DFT results

KNa2BiBr6 (R3) by HSE06 -> enthalpy of formation -1.44 eV/atom
ordered ZnSi0.5Ge0.5Sb2 (I-4, tetragonal) by HSE06 -> enthalpy of formation -0.05 eV/atom
Sn2Ge7Si3 (P3m1, trigonal) by r2SCAN+rVV10 -> enthalpy of formation 0.09 eV/atom
ordered In1.5Ga1.5NPAs (P1, triclinic) by LDA (remark: doubtful: it includes the strain energy of another functional's geometry) -> enthalpy of formation -0.17 eV/atom
ordered W0.75Mo0.25 (Cmmm, orthorhombic) by r2SCAN-L (remark: doubtful: it includes the strain energy of another functional's geometry) -> enthalpy of formation 0.01 eV/atom
ordered CuGa0.5Al0.5Se2 (I-42m, tetragonal) by rMS-RPBEl -> enthalpy of formation -0.47 eV/atom
CrB2 (chromium diboride) (R-3m, rhombohedral) by r2SCAN-L -> enthalpy of formation -0.35 eV/atom [experiment: CrB2 (P6/mmm): formation enthalpy = -119 kJ/mol (at 298 K, by solute-solvent drop calorimetry)]
Ca3BN3 (P4/mmm) by r2SCAN+SOC -> enthalpy of formation -1.27 eV/atom
LiInTe2 (lithium indium telluride) (P3m1, trigonal) by PET-OMat-S (machine-learned potential) -> enthalpy of formation -0.52 eV/atom
Ga2NP (Pmc21, orthorhombic) by PET-MAD-S 1.6+D3(BJ) (machine-learned potential) -> enthalpy of formation -0.44 eV/atom
Hf3VC2N2 (P4mm) by r2SCAN -> enthalpy of formation -1.35 eV/atom
SrPdSn2Si (I4mm, tetragonal) by HSE06 -> enthalpy of formation -0.58 eV/atom
GaNbO4 (I-4m2) by LAK -> enthalpy of formation -2.52 eV/atom
ordered InP0.5As0.25Sb0.25 (P3m1, trigonal) by WC -> enthalpy of formation -0.14 eV/atom
Au2AgBi3In2 (C222) by PBEsol -> enthalpy of formation 0.05 eV/atom
ordered In1.5Ga0.5BAs3 (P3m1, trigonal) by PET-OMat-S+D3(BJ) (machine-learned potential) -> enthalpy of formation 0.14 eV/atom
Zr6NiGa2 (P-62m, hexagonal) by r2SCAN -> enthalpy of formation -0.46 eV/atom
BiFeO3 (bismuth ferrite) (Pm, monoclinic) by r2SCAN (remark: not the ground state) -> enthalpy of formation -1.44 eV/atom
RbSr2TlI6 (R3, rhombohedral) by r2SCAN+SOC -> enthalpy of formation -1.77 eV/atom
Ca2Rh2Zn (Immm, orthorhombic) by r2SCAN+SOC -> enthalpy of formation -0.49 eV/atom
CaAg2SiSe4 (I222) by TM -> enthalpy of formation -0.67 eV/atom
YBi3Se4F4 (P3m1, trigonal) by r2SCAN+rVV10+SOC -> enthalpy of formation -1.78 eV/atom
MgInCu3Ag (R3m, rhombohedral) by r2SCAN+SOC -> enthalpy of formation -0.06 eV/atom
CaRhSn (P4/nmm, tetragonal) by LDA (remark: doubtful: it includes the strain energy of another functional's geometry) -> enthalpy of formation -0.71 eV/atom
Lu2BiSbO6 (R3, rhombohedral) by r2SCAN+rVV10 -> enthalpy of formation -2.59 eV/atom
Ba2CuAl (R3m) by PET-OMat-S (machine-learned potential) -> enthalpy of formation -0.09 eV/atom
LiAgAl2Te4 (I-42m, tetragonal) by LDA (remark: doubtful: it includes the strain energy of another functional's geometry) -> enthalpy of formation -0.46 eV/atom
NaAlSe2 (I4/mcm) by TM -> enthalpy of formation -1.05 eV/atom
Ge3Bi2S6 (R3m) by r2SCAN+rVV10 -> enthalpy of formation -0.30 eV/atom
ordered MgSe0.5Te0.5 (P4/mmm, tetragonal) by LAK -> enthalpy of formation -0.98 eV/atom
BeMgSe2 (P-4m2) by RPA@r2SCAN -> enthalpy of formation -1.19 eV/atom
Sc2Rh3In2 (R-3m, rhombohedral) by N12 -> enthalpy of formation -0.69 eV/atom